Computed values

Within r2SCAN+rVV10, CsTa2O5F (space group I-4m2) is found to have a V/N of 16 Å³ per atom.

LiBaScO3 (space group Cmcm) (temperature: 300) was studied in Boltzmann equation in PET-MAD, on a structure that the potential relaxed and DFT didn't, where its average phonon thermal conductivity at 300 K from Boltzmann transport with an ML potential equals 6.67 W m-1 K-1, its lattice thermal conductivity along the most conductive direction at 300 K from the Boltzmann transport equation with a machine-learned potential equals 9.71 W m-1 K-1, its lattice contribution to the thermal conductivity at 300 K, minimized over direction (Boltzmann equation, ML interatomic potential) equals 4.12 W m-1 K-1, its κL anisotropy (max/min) at 300 K from the phonon BTE with an ML potential equals 2.36, its average lattice thermal conductivity without isotope scattering at 300 K from the Boltzmann transport equation with a machine-learned interatomic potential equals 6.73 W m-1 K-1 and its average phonon linewidth as a percentage of frequency at 300 K from a BTE calculation with a machine learning potential (MLP) equals 2.5 %.

Cs2PtS2 (space group Immm) was studied in r2SCAN+rVV10, where its V/N equals 28 Å³ per atom.

Within r2SCAN+D4, ordered BiI0.5Br0.5 (space group C2/m) is found to have a net magnetization of 0.0 μB/atom.

Within r2SCAN, harmonic, perovskite CaNiH3 (element: Ni) is found to have a min. optical phonon freq. at Γ (DFT-r2SCAN, neg. if imag.) of 197 cm-1, an ω_max(Γ) (r2SCAN, no LO-TO splitting) of 1179 cm-1, a lowest cell-doubling phonon frequency (r2SCAN, negative if imaginary) of 136 cm-1, a max. imag. phonon freq. (r2SCAN, listed as negative, 0 if none) of 0 cm-1, a highest lattice vibrational frequency from the r2SCAN meta-GGA of 1271 cm-1 and a centre of gravity of the r²SCAN vibrational density of states of 649 cm-1.

Within r2SCAN, from the optical spectrum, YSeS (space group P4/nmm) is found to have a plasma frequency of the conduction electrons of 5.91 eV.

Within DFT (r2SCAN), YTiGe (space group P4/nmm) is found to have a net magnetization of 0.2 μB/atom.

RbBiO2 (space group C2/c) was studied in hybrid DFT (HSE06), where its V/N equals 22 Å³ per atom.

Pd2Sn (space group P6_3/mmc) was studied in DFT-PBE, where its V/N equals 17 Å³ per atom.

Within optB86b-vdW, tetragonal yttrium oxide fluoride is found to have a calculated bandgap of 5.0 eV. In the lab, YOF (R-3m) shows a band gap of 7.2 eV (powder).

Within DFT (r2SCAN), magnesium germanium diphosphide (space group I-42d) is found to have a calculated bandgap of 1.7 eV. As measured, MgGeP2 (sphalerite, F-43m) has a band gap of 2.0 eV.

sodium metathioantimonite (space group Pm) was studied in DFT (r2SCAN), where its largest principal effective mass of holes equals 0.62 mₑ, its hole DOS mass equals 0.30 mₑ, its energy separation between the highest and second-highest valence bands at the VBM k-point equals 1.17 eV and its minimum VB1–VB2 splitting over states near the VBM equals 1.03 eV.

Hf2NH2 (space group P-3m1) was studied in DFT (r2SCAN), where its crystal density equals 12.71 g/cm3, its cohesion energy equals 5.51 eV/atom and its density of states at the Fermi energy equals 0.281 per eV per atom.

Within r2SCAN+rVV10, Pd2Te2I (space group P-3m1) is found to have an enthalpy of formation of -0.2 eV/atom.

Within r2SCANh, TaMoB2 (space group Amm2) is found to have a net magnetization of 0.0 μB/atom.

PbGa2Br8 (space group C2/m) was studied in DFT (r2SCAN), where its electron effective mass m* equals 0.85 mₑ.

Within phonons alone in PBEsol, at 300 K, LuAuSi (space group P-6m2) is found to have a 300 K mean free path of conduction electrons of 23.3 nm.

Within hybrid DFT (HSE06), gallium sesquiselenide (space group R3m) is found to have a calculated bandgap of 1.7 eV. Measurements on Ga2Se3 (β, Cc) find a band gap of 1.96 eV (300 K, indirect, electroabsorption).

Within PBEsol with the coupling to phonons, with spin-orbit coupling, LaBi3 (space group Pm-3m) is found to have a Sommerfeld coefficient with SOC of 13.68 mJ/(mol K²).

Within DFT-PBEsol, sodium metaborate (space group R-3c) is found to have a static relative permittivity of 8.

lutetium triiodide (space group P6_3/mmc) was studied in r2SCAN+D4, where its enthalpy of formation equals -1.4 eV/atom. In the lab, LuI3 (R-3) shows a formation enthalpy of -548 kJ/mol, or -1.42 eV/atom (298 K).

Within r2SCAN+rVV10, Ag2MgI4 (space group I-42m) is found to have a V/N of 36 Å³ per atom.

Within PBEsol, Reuss's bound at 300 K, Mg3Ir4Ge (space group Im-3m) is found to have a PBEsol Reuss bulk modulus KR at 300 K of 179.8 GPa.

Nb5Ni4P4 (space group I4/m) was studied in r2SCAN+rVV10, where its crystal density equals 7.95 g/cm3, its energy relative to competing phases equals -60 meV per atom, its cohesion energy equals 6.15 eV/atom and its density of states at the Fermi energy equals 0.41 per eV per atom.